{"compound": "delafossite CuScO2", "space_group": "R-3m", "system": "neutral missing copper atom (VCu), cell size N_atoms = 28", "method": "PBEsol+U", "calculated widest gap near the Fermi level [eV]": 2.341, "calculated gap between filled and empty levels [eV]": 0.000, "observed": "undoped CuScO2 (3-layer polytype, R-3m): optical gap 3.88 eV (powder, UV-vis absorption spectra)"}
{"compound": "β-Li3PO4", "system": "sodium-on-lithium substitution (NaLi) (site 1 of 2), on 1 of 12 sublattice sites", "method": "DFT-r2SCAN", "calculated widest gap near the Fermi level [eV]": 6.435, "calculated gap between filled and empty levels [eV]": 6.435, "observed": "undoped Li3PO4 (γ, Pnma): band gap 8.0 eV (single crystal)"}
{"compound": "PbSi5C6", "space_group": "Cm", "method": "DFT (LDA)", "calculated widest gap near the Fermi level [eV]": 0.639, "calculated gap between filled and empty levels [eV]": 0.639}
{"compound": "ordered Ga0.5Al0.5Sb", "space_group": "P3m1", "system": "magnesium-on-aluminum substitution (MgAl) (site 1 of 3), on 1 of 12 sublattice sites", "method": "DFT-PBE", "calculated widest gap near the Fermi level [eV]": 0.470, "calculated gap between filled and empty levels [eV]": 0.000}
{"compound": "γ-Si3N4", "space_group": "Fd-3m", "method": "RPBE+D3", "calculated widest gap near the Fermi level [eV]": 3.394, "calculated gap between filled and empty levels [eV]": 3.394, "observed": "band gap 4.8 eV (cubic spinel, powder, soft X-ray absorption and emission spectroscopy)"}
{"compound": "zinc blende ZnS", "space_group": "F-43m", "system": "arsenic-on-sulfur substitution (AsS), on 1 of 16 sublattice sites", "method": "DFT-r2SCAN", "calculated widest gap near the Fermi level [eV]": 2.350, "calculated gap between filled and empty levels [eV]": 0.000, "observed": "undoped ZnS (cubic, F-43m): band gap 3.68 eV (298 K)"}
{"compound": "AlGaMgO4", "space_group": "R3m", "method": "HSE06@PBE", "calculated widest gap near the Fermi level [eV]": 4.634, "calculated gap between filled and empty levels [eV]": 4.634}
{"compound": "ordered Ge1.5Si1.5N4", "space_group": "P-6", "system": "neutral interstitial germanium (Ge_i), cell size N_atoms = 28", "method": "DFT-r2SCAN", "calculated widest gap near the Fermi level [eV]": 2.889, "calculated gap between filled and empty levels [eV]": 0.395}